Simulation summary

When CaHBr (space group P4/nmm, tetragonal) ((001) plane strained biaxially by +2%) is calculated with HSE06, the theoretical energy gap is 4.88 eV.
We ran PBEsol on FeTeS (space group Pmn21) (+4.5% shear strain between [001] and [100]) and found that its theoretical energy gap is 0.29 eV.
When SnHfS2Se2 (space group P2/m, monoclinic) ((100) plane strained biaxially by +1.5%) is calculated with HSE06, the theoretical energy gap is 0.00 eV.
When AlRbSiO4 (space group P63, hexagonal) is calculated with HSE06@PBE, the theoretical energy gap is 6.23 eV.
We ran r2SCAN on Pb3Mg (space group Pm-3m, cubic) and found that its theoretical energy gap is 0.00 eV.
In the lab, unstrained BaZr0.5Sn0.5O3 (alloy, Pm-3m) shows a band gap of 4.2 eV (UV-vis diffuse reflectance at room temperature). We ran r2SCAN on SnZrBa2O6 (space group P4/mmm, tetragonal) (keeping the Ba2TiSnO6 lattice) and found that its theoretical energy gap is 4.90 eV.
We ran HSE06 on PbVO3 (space group P4mm) and found that its theoretical energy gap is 2.44 eV.
When Nb2LiO5 (space group Pnma, orthorhombic) (keeping the LiV2O5 lattice) is calculated with optB88-vdW (remark: doubtful: a missing or small moment may come from starting with too little spin, or none), the theoretical energy gap is 0.00 eV.
When NiAgSbBr (space group R3m, rhombohedral) (P = 4.5 GPa) is calculated with PBE, the theoretical energy gap is 0.00 eV.
We ran PBEsol on OsCu4N4 (space group P-43m, cubic) and found that its theoretical energy gap is 0.00 eV.
We ran GW (G0W0 from PBE) on ordered Na0.5Li2.5P (space group P3m1, trigonal) ((0001) plane strained biaxially by -1%) and found that its theoretical energy gap is 1.65 eV.
When unstrained SiC (2H, P63mc) is measured, the band gap is 3.2 eV. When wurtzite SiC ((0001) plane strained biaxially by +1%) is calculated with HSE06@PBE, the theoretical energy gap is 3.31 eV.
We ran PW91 on PtAu3Bi2Sn2 (space group P3m1) (at 2 GPa) and found that its theoretical energy gap is 0.00 eV.
We ran PBE on TiZrHfGeO8 (space group I-4, tetragonal) ((001) plane strained biaxially by +2%) and found that its theoretical energy gap is 3.03 eV.
We ran B3PW91 on SnPbSSe (space group Pm, monoclinic) and found that its theoretical energy gap is 1.57 eV.
We ran LDA on HfC (space group P63/mmc, hexagonal) (initial structure: wurtzite) and found that its theoretical energy gap is 0.00 eV.
Measurements on unstrained MgSiN2 (wurtzite-type superstructure, orthorhombic, Pna21) find a band gap of 5.6 eV (powder, X-ray absorption and emission spectroscopy). When MgSiN2 (space group R3m, rhombohedral) ((0001) plane strained biaxially by +1.5%) is calculated with HSE06@PBE, the theoretical energy gap is 2.66 eV.
When MnReYbSb2 (space group P3m1, trigonal) (P = 1 GPa) is calculated with MS2 (remark: 4f levels left out), the theoretical energy gap is 0.00 eV.
We ran PBE on Zr4CAs4 (space group I4/mmm, tetragonal) (P = 6 GPa) and found that its theoretical energy gap is 0.00 eV.
We ran GLLB-SC on HfGe2TiO8 (space group C2/m, monoclinic) ((010) plane strained biaxially by -1%) and found that its theoretical energy gap is 3.55 eV.
When SnS (Pnma) is measured, the band gap is 1.1 eV. When α-SnS (space group Pnma) is calculated with HSE06, the theoretical energy gap is 1.43 eV.
We ran SCAN on AlGaAsSb (space group R3m, rhombohedral) and found that its theoretical energy gap is 0.00 eV.
We ran r2SCAN on Ni3CoSi8 (space group Pm-3m, cubic) and found that its theoretical energy gap is 0.00 eV.
When a 2D slab of MoTaS2Se2 (isotropic in-plane strain of +1%) is calculated with r2SCAN, the theoretical energy gap is 0.00 eV.
We ran PBEsol on PbSn2Si5 (space group Cm, monoclinic) and found that its theoretical energy gap is 0.00 eV.
We ran HSE06@PBE on Sn2CdMgO6 (space group R3, rhombohedral) (P = 3 GPa) and found that its theoretical energy gap is 3.22 eV.
When tetragonal BaO2 (space group I4/mmm, tetragonal) (+3% [110] uniaxial strain) is calculated with HSE06@PBE, the theoretical energy gap is 3.83 eV.
We ran rev-vdW-DF2 on V4C3Si (space group P63/mmc, hexagonal) (keeping the Nb4C3Si lattice) and found that its theoretical energy gap is 0.00 eV.
We ran PBE0 on ZrHfSi2Se8 (space group I-4m2, tetragonal) and found that its theoretical energy gap is 2.23 eV.
When HfPtSi (space group F-43m) is calculated with GW (G0W0 from PBE), the theoretical energy gap is 1.62 eV.
When WMo2S6 (space group P3m1) (+2% uniaxial strain along [11-20]) is calculated with PBE0@PBE, the theoretical energy gap is 1.94 eV.
In the lab, unstrained Al2O3 (phase not stated) shows a band gap of 9.0 eV (approximate). When Al2O3 (space group R3m) (+1.2% uniaxial strain along [0001]) is calculated with HSE06@PBE, the theoretical energy gap is 5.97 eV.